H4NiO2I2 (space group No. 53), at 2.5 GPa
functional: hybrid DFT (HSE06)
maximum atom-resolved spin moment: 1.586 Bohr magnetons
optical transition energy (median): 8.825 eV

SrCrO2 (space group No. 123), +2% biaxial strain in the (100) plane, other dimensions held
functional: DFT (PBEsol)
maximum atom-resolved spin moment: 2.905 Bohr magnetons
strain energy: 7.963 meV per atom
mean in-plane stress (negative in compression): 4.970 GPa

InFeB2O6 (space group No. 148), spins 120° spiral
functional: hybrid DFT (HSE06)
maximum atom-resolved spin moment: 4.283 Bohr magnetons
energy difference E − E(ferromagnetic start): -6.255 meV per Fe atom

CsRb2MnO4 (space group No. 121), at 1.5 GPa
functional: ωB97X
maximum atom-resolved spin moment: 1.732 Bohr magnetons

Sr4TlV3O12 (space group No. 139)
functional: PBE+U
maximum atom-resolved spin moment: 0.970 Bohr magnetons

rhombohedral BiFeO3, +5.4% shear strain between [0001] and [11-20]
functional: TM
maximum atom-resolved spin moment: 3.772 Bohr magnetons
measured: BiFeO3 (R3c): ordered moment 3.9 μB (for Fe, give or take 0.2, including the spin that spreads onto neighbouring oxygen, at 5 K, by inelastic neutron scattering, on a single crystal)

Rb4IrO4 (space group No. 12)
functional: DFT-LDA
maximum atom-resolved spin moment: 1.545 Bohr magnetons

wurtz-kesterite Ag2FeSiS4, spins 90° spiral
functional: hybrid DFT (HSE06)
maximum atom-resolved spin moment: 3.454 Bohr magnetons

Li2CrBr4 (space group C2/m), -0.8% biaxial strain in the (010) plane
functional: DFT (PBEsol)
maximum atom-resolved spin moment: 3.388 Bohr magnetons
strain energy: 0.480 meV per atom
mean in-plane stress (negative in compression): -0.338 GPa

SrCr2NiF8 (space group No. 65)
functional: HISS
maximum atom-resolved spin moment: 3.325 Bohr magnetons

CrOCl, freestanding sheet, -0.5% uniaxial strain in its plane, at right angles to a shortest lattice vector
functional: PBEsol+U
maximum atom-resolved spin moment: 3.055 Bohr magnetons
strain energy: 0.351 meV per atom
uniaxial stress (tension positive): -0.929 N/m

RbCuMnTe2 (space group No. 119), +2.4% uniaxial strain along [001]
functional: DFT (r2SCAN)
maximum atom-resolved spin moment: 4.314 Bohr magnetons
strain energy: 1.469 meV per atom
stress along the uniaxial loading direction (positive for tension): 0.727 GPa

EuAgSF (space group No. 129)
functional: PBEsol+SOC
maximum atom-resolved spin moment: 6.521 Bohr magnetons
maximum absolute site-resolved orbital moment m_orb: 0.326 Bohr magnetons

Mn3TeO6 (space group R-3)
functional: HSEsol
maximum atom-resolved spin moment: 4.581 Bohr magnetons
optical transition energy (median): 10.21 eV

La3MnAlS7 (space group No. 173), spins alternating (0001) planes
functional: vdW-DF
maximum atom-resolved spin moment: 4.093 Bohr magnetons

Pu2SOBr2 (space group No. 115)
functional: LDA+U
maximum atom-resolved spin moment: 4.716 Bohr magnetons